Computed values

With r²SCAN+D3(BJ)-ATM, we obtain for alpha-quartz SiO2 (P3221) an atomic volume of 12 A^3/atom. Experimentally, SiO2 (P3221) has a volume of 12.55 Å³/atom (diffraction). With DFT-PBEsol, we obtain for Hf2MoSi6 (C222) an atomic volume of 15 A^3/atom. With DFT (LDA), we obtain for IrN2 (P21/c) (+1.5% uniaxial strain along [100]) an atomic volume of 9 A^3/atom. With DFT (LDA), we obtain for ordered Ge0.7Si0.3 (R3m) an atomic volume of 21 A^3/atom. With HSE03, we obtain for LiCd2GaS4 (I-42m) (+3% biaxial strain in the (001) plane) an atomic volume of 23 A^3/atom. With DFT-PBEsol, we obtain for LuTaN2O (Fmm2) an atomic volume of 12 A^3/atom. Calculations on NaTl3Br4 (Cmmm) (+3% uniaxial strain along [010]) with DFT-PBEsol yield an atomic volume of 34 A^3/atom. With DFT-r2SCAN, we obtain for SnZnSe2 (Cm) an atomic volume of 28 A^3/atom. With PET-MAD-S 1.6 (machine-learned potential), we obtain for Rb2LiAlH6 (P-3m1) an atomic volume of 15 A^3/atom. Calculations on Cs2Li4BiSb (Pmm2) with DFT-r2SCAN yield an atomic volume of 33 A^3/atom. With HSE06+D3(BJ), we obtain for 1T-TaS2 (+2.4% biaxial strain in the (0001) plane) an atomic volume of 19 A^3/atom. Experiment gives unstrained TaS2 (Fmm2) a volume of 35.06 Å³/atom (diffraction). Calculations on Ca3MgPNI2 (Pm) with r²SCAN+rVV10 yield an atomic volume of 25 A^3/atom. With rVV10, we obtain for ScZnAlO4 (R3m) an atomic volume of 11 A^3/atom. Calculations on BaLu2ZnSe5 (I4/mcm) with DFT-HSE06 yield an atomic volume of 25 A^3/atom. With vdW-DF, we obtain for Pb2SnZnSe4 (Pm) an atomic volume of 35 A^3/atom. Calculations on ZrTiAgCu (P4mm) with DFT-r2SCAN yield an atomic volume of 17 A^3/atom. With r²SCAN+SOC, we obtain for Mg4YSc3Ir2 (Amm2) an atomic volume of 22 A^3/atom. Calculations on Hf2SnS3Se3 (P3m1) with rVV10 yield an atomic volume of 25 A^3/atom. Calculations on rock-salt MgSe (Fm-3m) (at 6 GPa) with WC yield an atomic volume of 19 A^3/atom. With r²SCAN+SOC, we obtain for BaSrCuO2Se (I4/mmm) an atomic volume of 19 A^3/atom. With DFT-r2SCAN, we obtain for ScGaZnO4 (R3m) (+0.75% biaxial strain in the (0001) plane) an atomic volume of 11 A^3/atom. Calculations on Zn5S4Te (P3m1) (-2% uniaxial strain along [1-100]) with DFT-HSE06 yield an atomic volume of 21 A^3/atom. With DFT-PBEsol, we obtain for Sr2IrZn (Amm2) an atomic volume of 27 A^3/atom. Calculations on Lu3ScB8 (P6/mmm) (-1% biaxial strain in the (11-20) plane) with DFT-HSE06 yield an atomic volume of 11 A^3/atom.